First-principles data

Formula	Space group	Case	Theory	Remark	Result	lab value
TaVS5	Pmm2	+0.75% shear strain between [100] and [010]	r2SCAN+D3(BJ)-ATM	-	calculated band gap 0.00 eV	-
CrVS4	P-6m2	+1.5% biaxial strain in the (0001) plane	PBE+D3(BJ)	-	strain normal to the (0001) plane -0.625 %	-
MgZn5Sb4	P-42m	at 3 GPa	DFT-PBE	doubtful	density of states within about 0.2 eV of the Fermi level 0.182 states/eV per atom	-
In2BAl2N5	R3m	-	PET-OMat-S (machine-learned potential)	without LO-TO splitting	highest zone-center phonon frequency 1094 cm⁻¹	-
tetragonal chromium mononitride	#139	[110]–[001] shear strain: +1.5%	DFT-PBEsol	doubtful	density of states within about 0.4 eV of the Fermi level 0.631 states/eV per atom	-
monoclinic Ba2BiTaO6	-	-1.5% (100) biaxial strain, out-of-plane dimension fixed	HSE06@PBE	doubtful: the step to a band edge, which was taken from another method's bands, may not hold here	calculated smallest direct gap 3.569 eV	Ba2BiTaO6 (R-3): band gap 3.2 eV (film, 40 nm, optical absorption)
hexagonal K5NaSe3	#189	-	PBE+D3	-	volume 35.8 Å³ per atom	-
rhombohedral LiPtF6	#148	-0.75% equibiaxial strain in (0001)	DFT-PBEsol	-	volume 12.1 Å³ per atom	-
rhombohedral Hf3N2	#160	-1.6% equibiaxial strain in (10-10)	CHGNet 0.3.0 (machine-learned potential)	-	volume 13.9 Å³ per atom	-
tetragonal SiGe2N4	#122	-	HSE06@PBE	-	calculated smallest direct gap 4.215 eV	-
Pt	Fm-3m	at 8 GPa	PET-OMAD-S (machine-learned potential)	-	volume 14.6 Å³ per atom	Pt (Fm-3m) at ambient pressure: volume 15.08 Å³/atom (diffraction)
monoclinic CaCrCl5	#15	-	DFT-PBE	doubtful	hole mass (harmonic mean over directions) 3.069 m_e	-
AgCuTa2O6	R32	-1% uniaxial strain along [0001]	DFT-PBEsol	-	energy relative to the unstrained cell 0.640 meV/atom; uniaxial stress, positive in tension -1.609 GPa	-
orthorhombic RbVMnO6	#74	-	RPBE	-	density of states within about 0.4 eV of the Fermi level 0.496 states/eV per atom; spin polarisation near the Fermi level 80.89 %; largest spin moment on one atom 1.202 μB	-
tetragonal Hf2NbN3	#139	-	r2SCAN+rVV10	-	calculated band gap 0.00 eV	-
NiSi2	Fm-3m	-	WC	-	density of states within about 0.2 eV of the Fermi level 0.304 states/eV per atom; mean Fermi velocity 6.854 10⁵ m/s	-
Ge2SbGaTe5	P3m1	+1.6% biaxial strain in the (0001) plane, other dimensions held	DFT-PBE	-	density of states within about 0.2 eV of the Fermi level 0.259 states/eV per atom	-
trigonal Zr8Al2C3N3	#164	-	DFT-PBEsol	-	formation energy -1.33 eV per atom	-
Si3C2Ge	P3m1	-	DFT-PBEsol	-	volume 13.0 Å³ per atom	-
NbMoAs2	Pmm2	-	DFT-PBEsol	-	longest distance from Mo to its first shell of neighbours 2.558 Å	-
otavite (cadmium carbonate)	#167	-0.75% equibiaxial strain in (10-10)	PET-OMAD-S (machine-learned potential)	-	energy relative to the unstrained cell 0.549 meV/atom; mean in-plane stress, positive in tension -1.006 GPa	-
δ′-NbN	P63/mmc	-	PET-OMat-S (machine-learned potential)	-	shear modulus (Hill average) 178.2 GPa; Young's modulus (Hill average) 445.9 GPa; energy relative to the WC type structure 208.7 meV/atom; Poisson's ratio (Hill average) 0.252; longitudinal speed of sound in a polycrystal 8.204 km/s; transverse speed of sound in a polycrystal 4.726 km/s	NbN (hexagonal epsilon, P63/mmc): shear modulus 201 GPa (ceramic, 300 K, ultrasonic measurements); NbN (hexagonal epsilon-NbN, P63/mmc): Poisson's ratio 0.272 (ceramic, 300 K, ultrasonic interferometry), longitudinal speed of sound 8.77 km/s (ceramic, 300 K, ultrasonic interferometry), transverse speed of sound 4.91 km/s (ceramic, 300 K, ultrasonic interferometry); NbN (ε, hexagonal, P63/mmc): Young's modulus 480 GPa
orthorhombic Fe2PtCo	#25	-	DFT (LDA)	-	net magnetic moment 1.77 μB per atom	-
tetragonal ReMoO6	#99	lattice parameters set to WMoO6 values	SevenNet-l3i5 (machine-learned potential)	-	elastic constant C44 39.32 GPa; Poisson's ratio (Hill average) 0.215; longitudinal speed of sound in a polycrystal 5.561 km/s; transverse speed of sound in a polycrystal 3.350 km/s; elastic Debye temperature 451.8 K	-
rhombohedral SnGe2Si7	#160	-	PET-MAD-S 1.6 (machine-learned potential)	-	formation energy 0.06 eV per atom	-
tetragonal CdZnO2	#115	-0.75% [100] uniaxial strain	DFT (LDA)	-	volume 13.4 Å³ per atom	-
TaRe	P4/nmm	-	DFT-PBEsol	-	density of states within about 0.2 eV of the Fermi level 0.669 states/eV per atom; mean Fermi velocity 3.660 10⁵ m/s	-
trigonal TiMoN2	#164	lattice parameters set to ZrMoN2 values	DFT-PBE	doubtful	density of states within about 0.2 eV of the Fermi level 0.347 states/eV per atom	-
cubic Cu2NiSn	#216	-	DFT-r2SCAN	-	volume 13.4 Å³ per atom	Cu2NiSn (Fm-3m): volume 13.26 Å³/atom (diffraction)
orthorhombic CoCdB2	#38	P = 7.5 GPa	DFT-PBEsol	-	lattice constant a 2.914 Å; lattice constant b 2.694 Å; lattice constant c 10.38 Å; density 7.862 g/cm³; mean distance to the nearest neighbour 1.996 Å; shortest distance from Cd to its first shell of neighbours 2.601 Å	-
cubic In4SbAs3	#215	+2% equibiaxial strain in (001)	MACE-MPA-0 (machine-learned potential)	-	lowest optical phonon at the zone centre (negative if imaginary) 49.16 cm⁻¹	-
orthorhombic Pb8S2Se3Te3	#25	-	r2SCAN+rVV10	doubtful: it includes the strain energy of another functional's geometry	formation energy -0.58 eV per atom	-